HSE06+D3(BJ) gives ZrS3 in P21/m (+1.5% uniaxial strain along [010]) a theoretical band gap of 2.05 eV. Experimentally, unstrained ZrS3 (P21/m) has a band gap of 2.0 eV (roughly, at an unstated temperature).